* monoclinic ordered Ta0.375Nb0.625N (Pm, #6), Zr substituting for Nb (site 1 of 5), substituted fraction x = 1/10: PET-OMat-S (machine-learned potential) substitution energy -1.37 eV
* trigonal Co2NiSi6 (P-3m1, #164), Sb substituting for Si (next to 1 Co and 3 Ni), substituted fraction x = 1/24: GGA-PBEsol substitution energy 1.85 eV
* orthorhombic Na12Au2CuAgO8 (Amm2, #38): WC (remark: doubtful) hole effective mass mh* harmonically averaged over directions 8.486 m_0
* cubic magnesium telluride (MgTe) (Fm-3m, #225), (001) slab, 14.9 Å thick: LDA conduction band minimum below the vacuum level 4.79 eV
* orthorhombic ordered PbZr0.5Ti0.5O3 (Pmm2, #25), N substituting for O (next to 2 Zr), 8.33% N substitution: GGA-PBE (remark: doubtful) length of lattice vector c 4.363 Å, relative change in mean atomic volume -0.053 %
* tetragonal lithium metaaluminate (LiAlO2) (P41212, #92): GGA-PBE cell parameter a 5.219 Å, length of lattice vector c 6.298 Å, density ρ 2.552 g/cc, average nearest-neighbor distance 1.819 Å, shortest interatomic distance d_min 1.771 Å; vs measured: a = 5.169, c = 6.268 Å (γ), density = 2.605 g/cm³ (γ)
* L11 PtPd, Pb substituting for Pt, substituted fraction x = 1/16: PET-OMAD-S (machine-learned potential) substitution energy -0.22 eV
* CuAu-ordered GaAs0.5P0.5 (P-4m2, #115): GGA-PBEsol (remark: doubtful: it includes the strain energy of another functional's geometry) GaP–GaAs mixing energy (F-43m endmembers as reference) 7.794 meV atom⁻¹
* Mg4AsCl5 (P-62m): GGA-PBEsol G_VRH 10.93 GPa, modulus of elasticity (Hill average) 29.63 GPa, elastic modulus C11 45.70 GPa, elastic modulus C12 38.45 GPa, elastic modulus C13 12.97 GPa, elastic modulus C33 88.99 GPa
* orthorhombic CaAg (Cmcm, #63): WC (remark: doubtful: it includes the strain energy of another functional's geometry) enthalpy of formation -0.32 eV atom⁻¹; vs measured: formation enthalpy = -56 kJ/mol (alpha-TlI type, solution calorimetry)
* breithauptite (nickel monoantimonide) (P63/mmc, #194), (11-20) slab, 5.9 Å thick: LDA (remark: doubtful: it includes the strain energy of another functional's geometry) surface energy γ 1.31 J/m^2
* beta-niobium subnitride, Ta substituting for Nb, 16.7% Ta substitution: GGA-PBEsol DOS within ~0.4 eV of EF 0.406 states/eV per atom